Simulation summary

BeCu2SnSe4 (space group I-4) was studied in r2SCAN, where its harmonic average of the effective mass of holes over crystal directions equals 0.387 m₀. Within r2SCAN, Sc2SeTe (space group R-3m) is found to have a formation energy per atom of -1.6 eV per atom. Within r2SCAN, Ru2PtCuAl2 (space group C2) is found to have a resistivity ρ at 300 K of 29 μΩ cm. GeAl2ZrO6 (space group P-3m1) was studied in PBEsol, where its volume equals 11 Å^3/atom. Within M08-HX, BeS (space group P42/mnm) is found to have a calculated energy gap of 6.5 eV. Experiment gives BeS (F-43m) a band gap of 5.5 eV. Within LDA, BiTeO (space group I4/mmm) is found to have a density of states within about 0.2 eV of the Fermi energy of 0.151 states/eV per atom. Within PBEsol, ZrPdAg (space group I4mm) is found to have a product of resistivity and electron mean free path, averaged over directions of 14.98 10⁻¹⁶ Ω m², a product of resistivity and electron mean free path in the ab plane of 14.16 10⁻¹⁶ Ω m², a product of resistivity and electron mean free path along the c direction of 16.95 10⁻¹⁶ Ω m² and a Poisson's ratio (Voigt–Reuss–Hill average) of 0.350. Within Stillinger-Weber (force field), Cd2Hg3Zn3Se8 (space group P3m1) (remark: without LO-TO splitting) is found to have a highest optical phonon frequency at Γ of 315 cm⁻¹. Within OFR2, TiSi3C4 (space group R3m) is found to have an electron band mass of 0.87 m₀. Within PET-OMAD-S (machine-learned potential), CuAlTe2 (space group R3m) (+4.5% uniaxial strain along [1-100]) (remark: without LO-TO splitting) is found to have a highest optical phonon frequency at Γ of 359 cm⁻¹. Within HSE06, Mg2GeO4 (space group Imma) (on the lattice of Mg2SiO4) is found to have a lowest zone-center optical phonon frequency (negative if imaginary) of 164.0 cm⁻¹. Within r2SCAN, TaRhNiCu (space group I-4m2) is found to have a lattice parameter a of 3.814 Å, a lattice constant c of 7.287 Å, a density of 12.72 g cm⁻³ and a mean nearest-neighbour (NN) spacing of 2.637 Å. TaAu (space group P4/nmm) (4 + 4 superlattice) was studied in LDA, where its volume equals 17 Å^3/atom. PtS2Cl2 (space group C2/m) (+2.4% uniaxial strain along [010], other dimensions held) was studied in vdW-DF3-opt2, where its lowest zone-center optical phonon frequency (negative if imaginary) equals 96.54 cm⁻¹. AgCu2SbS4 (space group I-42m) was studied in PBEsol, where its formation energy per atom equals -0.2 eV per atom. AgBSiO4 (space group I-4) was studied in MACE-MPA-0 (machine-learned potential) (remark: without LO-TO splitting), where its highest optical phonon frequency at Γ equals 1015 cm⁻¹. ZnCd2S3 (space group Cmc21) was studied in r2SCAN, where its calculated lowest direct bandgap equals 1.906 eV. Within HSE06, Sr6ZrO8 (space group Fm-3m) (at 8 GPa) is found to have a calculated lowest direct bandgap of 5.472 eV. Within HSE06, PbVO2H (space group P4/mmm) (remark: not the ground state) is found to have a G_VRH of 80.42 GPa, an aggregate Young's modulus Y (VRH) of 203.3 GPa, an elastic constant C11 of 308.5 GPa, an elastic constant C12 of 124.0 GPa, an elastic constant C13 of 69.69 GPa and an elastic constant C33 of 198.2 GPa. Li7TaO6 (space group R3) (-2.4% uniaxial strain along [0001]) was studied in PBEsol, where its static relative permittivity equals 13. CaGe4O9 (space group C2) (-1% biaxial strain in the (010) plane) was studied in WC, where its calculated energy gap equals 3.4 eV. Within r2SCAN, Ag3NbSeTe3 (space group R3m) is found to have a harmonic average of the effective mass of holes over crystal directions of 0.392 m₀. Cs3Rb3Au2Br4 (space group C2/m) was studied in MACE-MPA-0 (machine-learned potential), where its volume equals 46 Å^3/atom. Within HSE06, Cs2NaCdF6 (space group Fm-3m) (at 4 GPa) (remark: without LO-TO splitting) is found to have a highest optical phonon frequency at Γ of 432 cm⁻¹. InAl5P6 (space group C222) was studied in DD-RSH-CAM, where its calculated energy gap equals 2.5 eV. SiS2 (space group Pna21) was studied in PET-MAD-S 1.6 (machine-learned potential), where its volume equals 22 Å^3/atom. As measured, SiS2 (I-42d) has a volume of 21.34 Å³/atom (diffraction). Within PET-OMAD-S (machine-learned potential), HgPbS2 (space group P-4m2) (at 1.5 GPa) (remark: without LO-TO splitting) is found to have a highest optical phonon frequency at Γ of 257 cm⁻¹. anti-CdI2-type Ti2O (-2% uniaxial strain along [1-100]) was studied in GFN1-xTB (tight binding), where its volume equals 12 Å^3/atom. Cu2InScO4 (space group P2/m) (on the lattice of Cu2InAlO4) was studied in DD-r2SCANH, where its calculated lowest direct bandgap equals 3.531 eV. Within PBEsol, Ga2NSb (space group Pmc21) (at 6 GPa) is found to have a density of states within about 0.2 eV of the Fermi energy of 0.226 states/eV per atom. ZrAgIn (space group P63/mmc) was studied in r2SCAN (remark: without LO-TO splitting), where its highest optical phonon frequency at Γ equals 201 cm⁻¹. Within HSE06+D3, 3R-MoSe2 (-3% uniaxial strain along [11-20]) is found to have a lowest zone-center optical phonon frequency (negative if imaginary) of 177.6 cm⁻¹.